compound	space group	system	theory	remark	result	experiment
V$_{8}$Al$_{4}$CN$_{3}$	P$\bar{3}$m1, no. 164	Fe at the Al position (site 2 of 2), 25% Fe-doped	DFT-PBEsol	-	density of states within about 0.4 eV of the Fermi energy 0.672 states/eV per atom; spin polarization around the Fermi energy 0.06 %; net spin magnetization integrated over the cell 0.915 μB; max. atomic spin moment m$_{s}$ 1.238 μB	-
Cu$_{2}$ZnSiSe$_{4}$	Pmn2$_{1}$, no. 31	Cd at the Zn position, 25% Cd-doped	r2SCANh	-	computed max. energy gap near E$_{F}$ 1.587 eV; computed energy gap between occupied and unoccupied states 1.587 eV	undoped Cu2ZnSiSe4 (wurtz-stannite, Pmn21): band gap 2.2 eV (indirect, E parallel to c, extrapolated to 0 K)
Ta$_{2}$MoN$_{3}$	P$\bar{6}$2m, no. 189	(10$\bar{1}$1) face, 9.7 Å thick layer	r2SCAN+SOC	-	density of states within about 0.2 eV of the Fermi energy 0.328 states/eV per atom	-
LaCu2GaSn	P4/nmm	(100) surface, 10.9 Å film	r2SCAN+SOC	-	density of states within about 0.2 eV of the Fermi energy 0.581 states/eV per atom	-
SrTiN$_{2}$	P4/nmm, no. 129	(100) face, 17.3 Å thick layer	DFT (LDA)	-	computed direct gap E$_{g}$,dir 1.044 eV	bulk SrTiN2 (P4/nmm): band gap 1.63 eV (polycrystal, optical absorption edge)
CuInS$_{2}$	Pna2$_{1}$, no. 33	(010) face, 15.5 Å thick layer	HISS	-	ionization potential (IP) 6.27 eV	CuInS2 (I-42d): ionisation energy 5.05 eV
stibnite Sb2S3	Pnma	-	hybrid DFT (HSE06)	-	computed max. energy gap near E$_{F}$ 1.821 eV; computed energy gap between occupied and unoccupied states 1.821 eV	band gap 1.7 eV (antimonite)
BeP2	C2/c	Br substituting for P (site 2 of 5), 1 in 32	SevenNet-l3i5 (machine-learned potential)	-	substitutional energy 1.16 eV	-
Ag$_{2}$HgBr$_{4}$	I$\bar{4}$2m, no. 121	neutral Ag-site vacancy, vs. pure elements, 35 atoms/cell	PET-OMat-S (machine-learned potential)	-	energy of formation 0.65 eV	-
Sr$_{3}$Zn$_{6}$Al$_{3}$Si$_{2}$Ge	C2, no. 5	-	SevenNet-l3i5 (machine-learned potential)	-	V/N 20.2 Å^3/atom	-
rock-salt HfC	-	neutral N in an interstitial position, C-rich limit, 54-atom supercell	SevenNet-0 (machine-learned potential)	-	energy of formation 1.88 eV	-
EuFe$_{2}$Si$_{2}$	I4/mmm, no. 139	(101) face, 10.9 Å thick layer	DFT-PBEsol	-	magnetic moment per atom 1.66 Bohr magnetons per atom	-
HfSnS2Te2	P2/m	sheet, 1 layer	rev-vdW-DF2	-	computed electronic band gap 0.00 eV	-
Ag$_{5}$CuAu	P2/m, no. 10	-	DFT (r2SCAN)	-	V/N 16.5 Å^3/atom	-
Ti$_{4}$VPd$_{3}$	P4/mmm, no. 123	(110) face, 4.1 Å thick layer	DFT-PBEsol	-	WF 4.05 eV	-
MnFe$_{2}$Co$_{8}$Ni	Cmm2, no. 35	(010) face, 15.7 Å thick layer	DFT (r2SCAN)	-	density of states within about 0.2 eV of the Fermi energy 0.751 states/eV per atom; spin polarization around the Fermi energy -65.49 %; max. atomic spin moment m$_{s}$ 3.338 μB	-
HfNiGe$_{2}$	P4/nmm, no. 129	(100) face, 7.6 Å thick layer	hybrid DFT (HSE06)	doubtful: it includes the strain energy of another functional's geometry	surface energy γ 1.71 J/m^2	-
Mg$_{5}$Rh$_{4}$Ga$_{2}$	P$\bar{1}$, no. 2	-	DFT (r2SCAN)	-	density of states within about 0.4 eV of the Fermi energy 0.255 states/eV per atom	-
LaNiGe	P63/mmc	-	SCAN	-	density of states within about 0.4 eV of the Fermi energy 0.875 states/eV per atom	-
Y$_{6}$PtZn$_{5}$	Cmmm, no. 65	(010) face, 14.9 Å thick layer	DFT (r2SCAN)	-	density of states within about 0.2 eV of the Fermi energy 0.637 states/eV per atom	-
Mg$_{4}$La$_{5}$Al	P4/mmm, no. 123	neutral Mg-on-Al antisite defect, 40 atoms/cell	DFT (r2SCAN)	-	density of states within about 0.4 eV of the Fermi energy 0.940 states/eV per atom	-
Ga$_{3}$AlSeTe$_{5}$	Cm, no. 8	Sb at the Se position, 1/5 substitution	hybrid DFT (HSE06)	doubtful: it includes the strain energy of another functional's geometry	substitutional energy 1.56 eV	-
CaMg3Nb2N6	P1	-	DFT-PBEsol	-	longitudinal sound velocity v$_{l}$ (polycrystalline) 7.413 km/s; shear sound speed (polycrystalline) 3.887 km/s; θ$_{D}$^el 551.5 K	-
Sr$_{3}$Pd$_{4}$Sb$_{4}$	Pmmm, no. 47	neutral Sr interstitial, 33 atoms/cell	r2SCAN+SOC	-	density of states within about 0.4 eV of the Fermi energy 0.288 states/eV per atom	-